DFT-r2SCAN gives AgBiS₂ (#156) a bulk modulus of 62 GPa.

DFT-r2SCAN gives CsAgTe (P213) a bulk modulus of 24 GPa.

r2SCAN+rVV10 predicts that Th₃Sc₃Zr₄Pt₇Au₃Pb₇Sn₃ (#156) has a bulk modulus of 102 GPa.

r2SCAN+rVV10 gives ordered In₀.₁₂₅Ga₀.₈₇₅As (#216) a bulk modulus of 72 GPa.

DFT-r2SCAN predicts that VNiPt2 (P4/mmm) has a bulk modulus of 230 GPa.

r2SCAN+U+rVV10 predicts that Ni₆Mo₂Sb₂O₁₇ (#155) has a bulk modulus of 89 GPa.

When Mn3Ge (hexagonal, P63/mmc) is measured, the bulk modulus is 66 GPa (resonant ultrasound spectroscopy). DFT-r2SCAN predicts that tetragonal Mn₃Ge (#139) has a bulk modulus of 122 GPa.

DFT-r2SCAN gives SrLa2TaS6Cl (P21) a bulk modulus of 47 GPa.

DFT-PBEsol predicts that HfNi₆Pt₄ZnAl₈ (#139) has a bulk modulus of 188 GPa.

DFT-r2SCAN gives ZnBeS₂ (#92) a bulk modulus of 80 GPa.

r2SCAN+U predicts that HfMo₂O₆ (#14) has a bulk modulus of 230 GPa.

r2SCAN+rVV10 gives Cd₃InSbTe₃ (#160) a bulk modulus of 42 GPa.

DFT-r2SCAN predicts that CsSc₄B₄O₂N (#160) has a bulk modulus of 151 GPa.

r2SCAN+rVV10 predicts that CsIr2B2 (I4/mmm) has a bulk modulus of 76 GPa.

r2SCAN+rVV10 gives Mn₂GeTe₄ olivine a bulk modulus of 40 GPa.

r2SCAN+rVV10 gives CsZr4N5 (P63/mmc) a bulk modulus of 169 GPa.

DFT-r2SCAN gives ErScNi (#6) a bulk modulus of 74 GPa.

DFT-r2SCAN gives Ba₈La₄Cu₃O₆N₆ (#71) a bulk modulus of 79 GPa.

DFT-r2SCAN gives TlGa₃As₄ (#121) a bulk modulus of 64 GPa.

DFT-PBEsol gives MgMo₃N₄ (#186) a bulk modulus of 292 GPa.

r2SCAN+rVV10 predicts that ThAl₄C₄ (#87) has a bulk modulus of 174 GPa.

DFT-r2SCAN gives La₂UO₃Te₂ (#129) a bulk modulus of 78 GPa.

r2SCAN+rVV10 predicts that K₂Pb₂Te₃ (#15) has a bulk modulus of 23 GPa.

DFT-r2SCAN gives TlAuS₂ (#100) a bulk modulus of 28 GPa.

r2SCAN+rVV10 predicts that Y5CdSi6Te18 (P321) has a bulk modulus of 23 GPa.

r2SCAN+rVV10 predicts that Sr2ZnGe2OSe6 (P-421m) has a bulk modulus of 44 GPa.

DFT-r2SCAN predicts that GdY7Si8O28 (P2) has a bulk modulus of 147 GPa.

DFT-r2SCAN predicts that perovskite GdRhO₃ has a bulk modulus of 205 GPa.

r2SCAN+rVV10 predicts that CsNaSiAs2 (Cmme) has a bulk modulus of 19 GPa.

DFT-r2SCAN predicts that AcRuSi (#129) has a bulk modulus of 49 GPa.

DFT-r2SCAN gives orthorhombic Cu₂GeSe₃ (#44) a bulk modulus of 68 GPa.

r2SCAN+U gives LaCu₃Ti₄O₁₂ (#204) a bulk modulus of 222 GPa.